How well do first-principles methods describe rutile CrO2 (P42/mnm)?

### Lattice constant a
| source | value | notes |
|---|---|---|
| r2SCANh | 4.382 Å | calculated |
| r2SCAN+D3 | 4.393 Å | calculated |
| r2SCAN | 4.406 Å | calculated |
| PBE+U | 4.462 Å | calculated |
| HSE06+D3 | 4.348 Å | calculated |
| LDA | 4.352 Å | calculated |
| HSE06 | 4.368 Å | calculated |
| rVV10 | 4.455 Å | calculated |
| PBE | 4.448 Å | calculated |
| PBE0 | 4.364 Å | calculated |
| r2SCAN+D4 | 4.39 Å | calculated |
| rev-vdW-DF2 | 4.418 Å | calculated |
| optB86b-vdW | 4.415 Å | calculated |
| PBEsol | 4.394 Å | calculated |
| measured | 4.41 Å | tetragonal |
| measured | 4.42 Å | rutile |
| measured | 4.421 Å | rutile |
| measured | 4.419 Å | - |

### Lattice constant c
| source | value | notes |
|---|---|---|
| LDA | 2.856 Å | calculated |
| r2SCAN | 2.919 Å | calculated |
| PBEsol | 2.89 Å | calculated |
| B3LYP | 2.941 Å | calculated |
| r2SCANh | 2.916 Å | calculated |
| HSE06 | 2.922 Å | calculated |
| revTPSS | 2.92 Å | calculated |
| BLYP | 2.947 Å | calculated |
| PBE0 | 2.924 Å | calculated |
| vdW-DF3-opt2 | 2.906 Å | calculated |
| PBE | 2.925 Å | calculated |
| AM05 | 2.882 Å | calculated |
| optB86b-vdW | 2.909 Å | calculated |
| optB88-vdW | 2.92 Å | calculated |
| measured | 2.915 Å | - |
| measured | 2.91 Å | tetragonal |

### Bulk modulus
| source | value | notes |
|---|---|---|
| r2SCAN | 255 GPa | calculated |
| PBEsol | 258 GPa | calculated |
| r2SCAN+U | 244 GPa | calculated |
| PBE | 233 GPa | calculated |
| measured | 235 GPa | powder, high-pressure X-ray diffraction |